Computed values

[PET-OMat-S (machine-learned potential)] VPd3 (Pm-3m): bulk modulus K = 173 GPa [experiment: VPd3 (I4/mmm): bulk modulus 180.3 GPa (ultrasonic sound velocities at 10 MHz)]
[PET-OMat-S+D3(BJ) (machine-learned potential)] CsRbSn2Bi2 (Cm): bulk modulus K = 21 GPa
[PET-OMat-S (machine-learned potential)] Mn₂Fe₅Co (I4mm, tetragonal): bulk modulus K = 159 GPa
[vdW-DF2] SrCa2NSb (P4/mmm): bulk modulus K = 51 GPa
[DFT (PBEsol)] Rb₂Se₅ (C2/m, monoclinic): bulk modulus K = 18 GPa
[DFT (PBEsol)] SrCaSi (F4̄3m, cubic): bulk modulus K = 35 GPa
[MACE-MPA-0 (machine-learned potential)] LaRhNiGa₂ (P4/nmm, tetragonal): bulk modulus K = 86 GPa
[DFT (PBEsol)] V₂Au₃ (P4/nmm, tetragonal) (remark: doubtful): bulk modulus K = 180 GPa
[hybrid DFT (HSE06)] Sc₅Sb₃S (P6₃/mcm, hexagonal): bulk modulus K = 88 GPa
[hybrid DFT (HSE06)] Sr₂MgPd₄Sb₃ (P4̄m2, tetragonal) (remark: doubtful: the cell is unstable against strain in DFT): bulk modulus K = 78 GPa
[DFT (PBEsol)] Zr₅Fe₄Rh (P4/mmm, tetragonal): bulk modulus K = 170 GPa
[DFT (r2SCAN)] LaPbO (P4/nmm, tetragonal): bulk modulus K = 62 GPa